According to DFT (LDA), trigonal TiCrC [P3m1, no. 156] (remark: doubtful: it includes the strain energy of another functional's geometry) has a ΔHf of -0.38 eV/atom.
According to DFT (LDA), vacancy-ordered double perovskite Rb2TeCl6 [Fm-3m] (-1.2% biaxial strain in the (001) plane) has a volume per atom of 26.1 Å^3/atom. As measured, unstrained Rb2TeCl6 (Fm-3m) has a volume of 29.66 Å³/atom (diffraction).
According to DFT (LDA), orthorhombic Cd₂HgF₆ [Immm, no. 71] (biaxial ε∥ = -1%, (100) plane) has a distance from Cd to its farthest first-shell neighbor of 2.317 Å and an out-of-plane strain ε⊥ for the (100) orientation of 1.333 %.
At the WC level, orthorhombic ordered Ge₀.₅Si₀.₅O₂ [Cmmm, no. 65] (biaxial ε∥ = +3%, (001) plane) shows a calculated minimum direct band gap of 2.560 eV.
According to PET-MAD-S 1.6 (machine-learned potential), cubic Ti₄PdPt₃Si₄ [P4̄3m, no. 215] has a volume per atom of 16.7 Å^3/atom.
According to DFT-PBE, rhombohedral Zn₅In [R32, no. 155] has a ρ_calc of 6.832 g/cm3, a mean nearest-neighbor separation of 2.688 Å, an a-axis lattice constant of 4.634 Å, a cell parameter along the c axis of 17.32 Å and an average of the 6 shortest interatomic distances from the In site of 2.747 Å.
According to DFT-PBE, L10 NiFe [P4/mmm] (+1% biaxial strain in the (001) plane, other dimensions held) has a DOS within ~0.2 eV of EF of 0.649 states/eV per atom, an average electron speed at the Fermi level of 4.651 10⁵ m/s, a spin polarization near the Fermi level of -49.72 %, a maximum atom-resolved spin moment of 2.667 μ_B, a strain-induced change in total energy of 2.609 meV/atom and an average in-plane stress (σxx + σyy)/2 (tensile > 0) of 3.772 GPa. In experiments on unstrained Fe0.5Ni0.5 (alloy, Fm-3m), the ordered moment is 2.54 μB (single crystal, for Fe, 300 K, disordered, neutron scattering).
According to MACE-MPA-0 (machine-learned potential), cubic Li₆ZnCl₈ [Fm3̄m, no. 225] has a volume per atom of 18.5 Å^3/atom.
At the DFT-PBEsol level, orthorhombic GaAlNSb [Pmm2, no. 25] shows a volume per atom of 18.2 Å^3/atom.
At the DFT-PBE level, a sheet of WReS₃Se shows a mean nearest-neighbor separation of 2.422 Å, a thickness d from the bottommost to the topmost atom of 3.425 Å, an a-axis lattice constant of 3.192 Å, a cell length b of 5.562 Å and an average of the 6 shortest interatomic distances from the Re site of 2.431 Å.
According to DFT-PBE, WC-type TaC [P-6m2] has a volume per atom of 11.6 Å^3/atom. When TaC (Fm-3m) is measured, the volume is 11.04 Å³/atom (diffraction).
At the DFT-PBE level, Ni2MnIn [Fm-3m] (-2.4% biaxial strain in the (001) plane, other dimensions held) shows a magnetic moment per atom of 1.04 μ_B/atom. When unstrained Ni2MnIn (Fm-3m) is measured, the saturation moment per atom is 1.028 μB (5 K, SQUID magnetometry).
At the LDA (VWN) level, Co4NiSi10 [Immm] shows a DOS within ~0.4 eV of EF of 0.292 states/eV per atom.
According to DFT-r2SCAN, monoclinic Y₂HfGeO₇ [Cm, no. 8] (external pressure of 5 GPa) has an a-axis lattice constant of 25.58 Å, a cell length b of 3.581 Å, a cell parameter along the c axis of 5.757 Å, a ρ_calc of 6.836 g/cm3, a mean nearest-neighbor separation of 1.959 Å and a shortest Ge–neighbor distance in the first coordination shell of 1.720 Å.
According to PET-OMat-S (machine-learned potential), matlockite-type SrFCl [P4/nmm] has a lowest optical phonon frequency at Γ (imaginary shown as negative) of 99.30 cm^-1.
At the DFT-PBEsol level, orthorhombic SiO₂ [C222₁, no. 20] shows an electron effective mass m* of 0.55 m0. As measured, SiO2 (amorphous) has an electron mass of 0.5 m_e (film, tunnelling effective mass, thermally grown thin oxide, Fowler-Nordheim tunnelling).
At the DFT-PBE level, monoclinic Li₂H₂OS [Pm, no. 6] shows an electron effective mass m* of 0.53 m0.
At the DFT-PBEsol level, hexagonal Ru₂VN₃ [P6̄, no. 174] shows a volume per atom of 9.9 Å^3/atom.
At the PBE+U level, orthorhombic Gd₂Ir₂RhAl₉ [Cmcm, no. 63] shows a maximum atom-resolved spin moment of 6.930 μ_B.
According to PW91, delafossite PdCoO₂ [R3̄m, no. 166] (uniaxial strain ∥ [112̄0]: -1.5%) (remark: doubtful) has a DOS within ~0.2 eV of EF of 0.184 states/eV per atom.
According to r²SCAN+D3(BJ), orthorhombic InB₃N₃P [Pmm2, no. 25] (remark: doubtful) has an orientationally averaged effective hole mass (harmonic average) of 0.556 m0.
According to HSE06@PBE, monoclinic ordered Ge₂.₅Si₀.₅N₄ [Pm, no. 6] ([010]–[001] shear strain: +3.6%) has a calculated bandgap energy of 3.71 eV.
At the HSEsol level, orthorhombic ZnFeNiO₄ [Imma, no. 74] (biaxial ε∥ = +1%, (100) plane) shows a maximum atom-resolved spin moment of 1.867 μ_B.
At the DFT-PBE level, tetragonal Hf₂SiN₄ [I4̄2d, no. 122] (biaxial ε∥ = +2.4%, (001) plane) shows an out-of-plane strain ε⊥ for the (001) orientation of -1.575 %.